Calculated properties

When AuCu₃Sn₄ (space group C2/m, no. 12) (under biaxial strain of +1.6% in the (001) plane) is calculated with DFT-PBE, the DOS within ~0.2 eV of E_F is 0.351 states/eV per atom, the strain energy is 4.121 meV per atom and the avg. in-plane stress (+ = tension) is 1.853 GPa. When ZrTiMoN₃ (space group P3m1, no. 156) is calculated with rSCAN, the DOS within ~0.2 eV of E_F is 0.495 states/eV per atom. When TaNb₂WGe₄ (space group R3m, no. 160) is calculated with DFT-PBEsol, the DOS within ~0.2 eV of E_F is 0.567 states/eV per atom. We ran DFT-PBE on TaCoMo (space group P3m1, no. 156) and found that its DOS within ~0.2 eV of E_F is 1.075 states/eV per atom, its average band velocity magnitude at E_F is 3.206 10⁵ m/s, its DOS spin polarization near E_F is -5.37 % and its largest on-site spin moment is 1.565 Bohr magnetons. When Hf₂ZrSe₄Te₂ (space group P3m1, no. 156) (under biaxial strain of +1% in the (0001) plane) is calculated with optB88-vdW, the DOS within ~0.2 eV of E_F is 0.192 states/eV per atom. When PdPt3O3Te (space group Pm) is calculated with DFT-PBEsol (remark: doubtful), the DOS within ~0.2 eV of E_F is 0.301 states/eV per atom. When PtNiSi₂ (space group Pmc2₁, no. 26) is calculated with DFT-PBE, the DOS within ~0.2 eV of E_F is 0.233 states/eV per atom. When MgBi₂ (space group P6/mmm, no. 191) (constrained to the AgBi₂ lattice) is calculated with DFT-PBE (remark: doubtful), the DOS within ~0.2 eV of E_F is 0.598 states/eV per atom and the average band velocity magnitude at E_F is 8.803 10⁵ m/s. When hexagonal close-packed technetium is calculated with DFT (r2SCAN), the DOS within ~0.2 eV of E_F is 0.939 states/eV per atom and the average band velocity magnitude at E_F is 5.249 10⁵ m/s. When C15 Laves phase BaRh₂ is calculated with DFT-PBE, the DOS within ~0.2 eV of E_F is 1.344 states/eV per atom, the G_VRH is 31.99 GPa, the modulus of elasticity (Hill average) is 86.45 GPa, the elastic stiffness c11 is 135.7 GPa, the elastic stiffness c12 is 77.34 GPa and the elastic stiffness c44 is 34.02 GPa. When VMoN₂ (space group P4/mmm, no. 123) (constrained to the TiMoN₂ lattice) is calculated with DFT-PBEsol, the DOS within ~0.2 eV of E_F is 0.851 states/eV per atom, the average band velocity magnitude at E_F is 3.747 10⁵ m/s, the DOS spin polarization near E_F is 17.17 % and the largest on-site spin moment is 0.550 Bohr magnetons. When NbReS₄ (space group P-6m2, no. 187) is calculated with r2SCAN+D3(BJ), the DOS within ~0.2 eV of E_F is 0.671 states/eV per atom. When L10 PtPd (space group P4/mmm) (-0.75% biaxial strain in the (001) plane) is calculated with DFT (r2SCAN), the DOS within ~0.2 eV of E_F is 1.792 states/eV per atom and the average band velocity magnitude at E_F is 3.366 10⁵ m/s. We ran DFT-PBEsol on SbNbCl₄I₄ (space group Pmmm, no. 47) and found that its DOS within ~0.2 eV of E_F is 0.295 states/eV per atom. Experimentally, ZrN (Fm-3m) has a plasma energy of 8.07 eV (film, 295 K, Drude-Lorentz fit to published optical spectra). When rock-salt ZrN (space group Fm-3m) is calculated with DFT (r2SCAN), the DOS within ~0.2 eV of E_F is 0.327 states/eV per atom, the average band velocity magnitude at E_F is 10.41 10⁵ m/s, the direction-averaged Drude plasma frequency is 8.873 eV and the direction-averaged ρλ is 6.692 10⁻¹⁶ Ω m². Experimentally, FeCl2 (R-3m) has an ordered moment of 4.4 μB (hexagonal, for Fe, neutron diffraction). When FeCl₂ (iron dichloride) (space group R-3m, no. 166) is calculated with rev-vdW-DF2, the DOS within ~0.2 eV of E_F is 0.806 states/eV per atom, the average band velocity magnitude at E_F is 1.494 10⁵ m/s, the DOS spin polarization near E_F is -100 % and the largest on-site spin moment is 3.498 Bohr magnetons. We ran DFT (r2SCAN) on Ru₂PtNi (space group Pmmm, no. 47) and found that its DOS within ~0.2 eV of E_F is 1.359 states/eV per atom and its average band velocity magnitude at E_F is 3.107 10⁵ m/s. We ran DFT-PBE on SrNbO₃ (space group Pm-3m, no. 221) (at a pressure of 10 GPa) and found that its DOS within ~0.2 eV of E_F is 0.221 states/eV per atom. When VC (space group Fm-3m) (on the lattice of NbC) is calculated with DFT-PBE, the DOS within ~0.2 eV of E_F is 0.808 states/eV per atom, the average band velocity magnitude at E_F is 3.533 10⁵ m/s and the largest on-site spin moment is 0.000 Bohr magnetons. When hcp titanium is calculated with vdW-DF2, the DOS within ~0.2 eV of E_F is 1.156 states/eV per atom. We ran DFT-PBEsol on B2 CaCd (space group Pm-3m) and found that its DOS within ~0.2 eV of E_F is 0.640 states/eV per atom, its average band velocity magnitude at E_F is 7.037 10⁵ m/s and its melting point is 1013 K. When LiLaCdP2 (space group Pmmm) (at 5 GPa) is calculated with DFT (LDA), the DOS within ~0.2 eV of E_F is 0.212 states/eV per atom. We ran PW91 on rock-salt TiC (space group Fm-3m) and found that its DOS within ~0.2 eV of E_F is 0.150 states/eV per atom. When TiGe (space group P-3m1, no. 164) is calculated with DFT (LDA), the DOS within ~0.2 eV of E_F is 0.986 states/eV per atom. When corundum V2O3 (space group R-3c) is calculated with DFT (LDA) (remark: doubtful), the DOS within ~0.2 eV of E_F is 0.408 states/eV per atom and the DOS spin polarization near E_F is 6.77 %. When HfNb2N3 (space group Immm) (on the lattice of HfZr2N3) is calculated with DFT-PBE, the DOS within ~0.2 eV of E_F is 0.329 states/eV per atom. We ran DFT (r2SCAN) on W₂NiAl₅ (space group P4/mmm, no. 123) and found that its DOS within ~0.2 eV of E_F is 0.482 states/eV per atom, its DOS spin polarization near E_F is -66.27 % and its largest on-site spin moment is 0.488 Bohr magnetons. We ran DFT (r2SCAN) on RuPd2Ni3Si3 (space group Amm2) and found that its DOS within ~0.2 eV of E_F is 0.441 states/eV per atom. We ran GFN1-xTB (tight binding) on GeSi4C4Sn (space group P3m1) (+1.6% biaxial strain in the (11-20) plane, other dimensions held) and found that its DOS within ~0.2 eV of E_F is 0.104 states/eV per atom, its strain energy is 8.145 meV per atom and its avg. in-plane stress (+ = tension) is 5.829 GPa. We ran WC on TiRhAl₂ (space group I4/mmm, no. 139) and found that its DOS within ~0.2 eV of E_F is 0.875 states/eV per atom, its average band velocity magnitude at E_F is 2.229 10⁵ m/s, its DOS spin polarization near E_F is 78.83 % and its largest on-site spin moment is 0.912 Bohr magnetons. When BaPd₂PSb (space group P4mm, no. 99) (constrained to the BaPd₂PAs lattice) is calculated with DFT-PBE, the DOS within ~0.2 eV of E_F is 0.378 states/eV per atom. We ran DFT-PBEsol on Au₃Ag₂In₂Sb₃ (space group C2/m, no. 12) and found that its DOS within ~0.2 eV of E_F is 0.372 states/eV per atom.